Calculated properties

r2SCAN+SOC predicts that an In dopant on an Ag site (In$_{\mathrm{Ag}}$) in Mg$_{3}$Ag$_{2}$Ga$_{9}$ (C2/m) (1 of 4 replaced) (remark: doubtful: it includes the strain energy of another functional's geometry) has a substitution energy of 0.80 eV. PET-OMat-S (machine-learned potential) predicts that In2TeS4 (I4/m) has an elastic constant C44 of 3.80 GPa, a Poisson's ratio (Hill average) of 0.205, a longitudinal speed of sound in a polycrystal of 2.638 km/s, a transverse speed of sound in a polycrystal of 1.607 km/s and an elastic Debye temperature of 173.5 K. HSE06 hybrid DFT gives a (001)-oriented surface of Pb$_{2}$O$_{3}$ (P2$_{1}$/c) (t$_{film}$ = 10.8 Å) an electron affinity of 4.31 eV. DFT (PBEsol) predicts that SrCa$_{8}$Pd$_{6}$ (R-3) has a density of states within about 0.4 eV of the Fermi level of 0.449 states/eV per atom. AM05 predicts that an In dopant on a Ga site (In$_{\mathrm{Ga}}$) in Ir$_{3}$Ga$_{2}$Al (P4/mmm) (1 of 8 replaced) (remark: doubtful: it includes the strain energy of another functional's geometry) has a substitution energy of 1.14 eV. PET-OMat-S (machine-learned potential) predicts that CdInGaSiAs4 (I-4) has a transverse speed of sound in a polycrystal of 2.458 km/s and an elastic Debye temperature of 275.8 K. r2SCAN meta-GGA gives a (10-10)-oriented surface of MgCuAs (P6$_{3}$mc) (t$_{film}$ = 10.6 Å) a mean distance to the nearest neighbour of 2.484 Å, a distance between the film's outermost nuclei of 9.577 Å and a shortest distance between two atoms of 2.317 Å. PET-OMat-S (machine-learned potential) gives Rb$_{2}$SrSn$_{2}$Se$_{4}$ (C2/m) a lowest optical phonon at the zone centre (negative if imaginary) of 23.39 cm⁻¹. MACE-MPA-0 (machine-learned potential) predicts that La5PbSiO12 (C2) has a formation energy of -3.01 eV/atom. DFT (PBEsol) gives Cu$_{2}$SiSe$_{3}$ (Cmc2$_{1}$) a formation energy of -0.27 eV/atom. r2SCAN meta-GGA predicts that a Mo dopant on a Lu site (Mo$_{\mathrm{Lu}}$) in M'-type LuTaO$_{4}$ (1 of 4 replaced) has a substitution energy of 6.16 eV. r2SCAN meta-GGA gives La4Cu2O (I4/mmm) a density of states within about 0.2 eV of the Fermi level of 0.826 states/eV per atom. DFT (PBEsol) gives Ti$_{9}$In$_{3}$O$_{2}$ (P-3m1) a density of states within about 0.4 eV of the Fermi level of 1.072 states/eV per atom. AM05 predicts that a Li dopant on a Mn site (Li$_{\mathrm{Mn}}$) in MnN (I4/mmm) (1 of 16 replaced) has a density of states within about 0.4 eV of the Fermi level of 0.539 states/eV per atom, a spin polarisation near the Fermi level of 0.87 %, a net spin moment of the cell of 4.584 μB and a largest spin moment on one atom of 2.870 μB. PET-OMat-S (machine-learned potential) gives Hf$_{2}$TiPd$_{2}$Ni$_{2}$As$_{4}$ (Pm) a volume of 16.7 Å³/atom. SCAN gives an I dopant on a Br site (I$_{\mathrm{Br}}$) (site 2 of 2) in Cs$_{2}$TaSBr$_{5}$ (I4mm) (1 of 20 replaced) (remark: doubtful: it includes the strain energy of another functional's geometry) a substitution energy of 0.69 eV. PBEsol+DMFT predicts that Ga substituting for Au in Fe2RhAu (P4/mmm) (1 in 8) has a largest lasting moment of a d shell in the paramagnet of 2.657 μB and a largest instantaneous moment of a d shell of 2.850 μB. MACE-MPA-0 (machine-learned potential) gives Ca$_{2}$CdAuZn$_{4}$ (Pm) a volume of 20.7 Å³/atom. SevenNet-0+D3(BJ) (machine-learned potential) predicts that a neutral Si vacancy in Ba3SiO (Imma) (30-atom cell, from the pure elements) has a formation energy of 1.21 eV. r2SCAN meta-GGA gives a substitutional Fe impurity (Fe$_{\mathrm{Sb}}$) in rhombohedral Sb (1 of 32 replaced) a substitution energy of 2.54 eV. r2SCAN meta-GGA predicts that a (100)-oriented surface of YAsO (Imm2) (t$_{film}$ = 7.8 Å) has a density of states within about 0.2 eV of the Fermi level of 0.115 states/eV per atom. DFT (PBEsol) predicts that K$_{4}$ZnSb$_{2}$ (R-3m) has a mean electron effective mass of 0.23 m_e. HSE06 hybrid DFT predicts that V5Au (P2/m) has a volume of 13.7 Å³/atom. optB86b-vdW predicts that a Bi dopant on a Sn site (Bi$_{\mathrm{Sn}}$) (site 1 of 3) in ordered Sn$_{0.375}$Ge$_{0.625}$ (Pmm2) (1 of 12 replaced) (remark: doubtful: it includes the strain energy of another functional's geometry) has a substitution energy of 0.76 eV. PET-OMat-S (machine-learned potential) gives Cs$_{2}$SrZn$_{2}$S$_{4}$ (C2/m) a formation energy of -1.26 eV/atom. EAM (force field) predicts that TiTa$_{2}$ (I4/mmm) has a volume of 17.9 Å³/atom. BEEF-vdW gives a (11-20)-oriented surface of YAlCO (P6$_{3}$mc) (t$_{film}$ = 5.1 Å) (remark: doubtful: it includes the strain energy of another functional's geometry) a surface energy of 1.83 J/m2. Measurements on BaTiO3 (R3m) find a volume of 12.83 Å³/atom (diffraction). rigid-ion Morse (force field) gives rhombohedral BaTiO$_{3}$ (remark: doubtful) a volume of 12.8 Å³/atom. DFT (PBEsol) predicts that K$_{2}$HfHF$_{5}$ (Amm2) has a mean electronic relative permittivity of 2.597 and a long-wavelength refractive index (mean over directions) of 1.612. HSE06 hybrid DFT gives the (10-11) surface of WN2 (P6422) (11.9 Å film) an electron affinity of 4.60 eV. mBEEF gives a (010) surface slab of Sr$_{5}$Si$_{4}$ (thickness ≈ 7 Å) a work function of 3.36 eV. r2SCAN meta-GGA predicts that ordered MnAl$_{2.5}$Ga$_{0.5}$ (Pnnm) has a largest spin moment on one atom of 1.150 μB.